Crystal & Symmetry & System & Method & Remark & Result & experiment \\
\hline
Zr3RhPd2Al3 & P-62m & - & SevenNet-0 (machine-learned potential) & doubtful: it relaxed to a cell whose proportions differ from the given one's by over 8% & lowest optical-branch frequency at the BZ center (negative for an imaginary mode) 77.79 cm-1 & - \\
Na2Mg2AsSb & P4mm & - & HSE06 & - & calculated band gap Eg 1.38 eV & - \\
quaternary Heusler CoFeMnSi & - & - & RPA@PBEsol & doubtful: it includes the strain energy of another functional's geometry & E_f -0.29 eV per atom & - \\
K6OPo2 & P-3m1 & - & r²SCAN & - & electron effective mass m* 0.25 m_e & - \\
HfV5 & P-3m1 & on the lattice of NbV5 & r²SCAN & - & calculated band gap Eg 0.00 eV & - \\
In5N4P & R3m & at a pressure of 5 GPa & r²SCAN & - & cell length a 3.585 Å; unit-cell parameter c 44.92 Å; density ρ 6.585 g/cm³; mean nearest-neighbour distance 2.172 Å; minimum first-shell coordination distance d_min of P 2.424 Å; distance from phosphorus to the furthest atom in its first coordination sphere 2.519 Å & - \\
As2Bi4SSe3 & Cm & - & SevenNet-l3i5 (machine-learned potential) & - & E_f -0.22 eV per atom & - \\
TiPd2Cu & I4/mmm & on the lattice of HfPd2Cu & PBEsol & - & calculated band gap Eg 0.00 eV & - \\
CoFe2NiP4Pd4 & I-42m & [100], [001] shear strain component = +4.5% & PBEsol & - & average DOS within approximately ±0.4 eV of the Fermi level 0.394 states/eV per atom; E(ε) − E(0) 3.994 meV/atom; stress in shear 2.373 GPa & - \\
InLuNSc2 & P4/mmm & - & r²SCAN & - & density ρ 7.051 g/cm³; mean nearest-neighbour distance 2.439 Å; cell length a 4.478 Å; unit-cell parameter c 4.624 Å; Lu-site bond length averaged over the 2 nearest neighbours 2.312 Å & - \\
double perovskite Ba2NbO6Sc & Fm-3m & at a pressure of 4 GPa & PBEsol & without LO-TO splitting & highest Γ-point phonon frequency 820 cm-1 & - \\
CaMg5P4 & P-3m1 & - & r2SCAN+SOC & - & electron effective mass m* 0.46 m_e & - \\
CdScSe2 & P4/mmm & - & r²SCAN & - & average DOS within approximately ±0.2 eV of the Fermi level 0.502 states/eV per atom; average Fermi velocity 5.382 10⁵ m/s; isotropically averaged Drude plasma energy 4.410 eV; free-carrier plasma energy in the ab plane 4.737 eV; c-axis Drude plasma frequency 3.668 eV; direction-averaged ρλ 15.46 10⁻¹⁶ Ω m² & - \\
CdGaInSe2Te2 & C2 & at a pressure of 1 GPa & PBEsol & doubtful & direction-averaged optical dielectric constant 9.305; mean long-wavelength refractive index 3.050 & - \\
Cu2SSeSnTe & P2_1 & - & LDA & - & calculated band gap Eg 0.00 eV & - \\
Al2InLaN4 & I-4 & lattice fixed to that of YInAl2N4 & PBEsol & - & calculated direct gap Eg,dir 1.372 eV & - \\
In3AsS3 & Cm & - & r2SCAN+D4 & doubtful & εs 12.7 & - \\
Pt2Y3Zn & P4/mmm & lattice fixed to that of Y3Co2Zn & r²SCAN & - & calculated band gap Eg 0.00 eV & - \\
Ti3MoCuNi & I4/mmm & +1% biaxial strain in the (110) plane & CHGNet 0.3.0 (machine-learned potential) & without LO-TO splitting & highest Γ-point phonon frequency 215 cm-1 & - \\
TaNO & C2/m & +2.4% biaxial strain in the (100) plane & PET-OMAD-S (machine-learned potential) & - & cell volume per atom 13.7 Å^3/atom & unstrained TaNO (C2/m): volume 13.51 Å³/atom (diffraction) \\
Li4Sb2Sr & R-3m & - & PBEsol & - & elastic stiffness c13 9.51 GPa; elastic stiffness c33 67.23 GPa; elastic stiffness c44 20.30 GPa; isotropic Poisson ratio (VRH) 0.174; speed of sound (longitudinal, polycrystalline) 4.243 km s⁻¹; polycrystalline transverse sound velocity 2.667 km s⁻¹ & - \\
IrCuAl2 & P63mc & - & HSE12s & - & average DOS within approximately ±0.2 eV of the Fermi level 0.373 states/eV per atom & - \\
cubic perovskite Cl3CsYb & - & under uniaxial strain of +1.6% in the [110] direction & HSE06 & - & calculated direct gap Eg,dir 3.142 eV & - \\
Cd2MgS3 & P-3m1 & - & AM05 & - & cell volume per atom 19.1 Å^3/atom & - \\